r²SCAN gives Ta<sub>2</sub>O<sub>5</sub> (ditantalum pentoxide) [#12] (-0.75% biaxial strain in the (010) plane) (remark: doubtful: it relaxed to a cell whose proportions differ from the given one's by over 8%) a calculated direct band gap of 3.742 eV. In experiments on unstrained Ta2O5 (Amm2), the band gap is 4.0 eV (powder, diffuse reflectance).

r²SCAN gives MgCd4S3Se2 [R3m] a calculated direct band gap of 1.281 eV.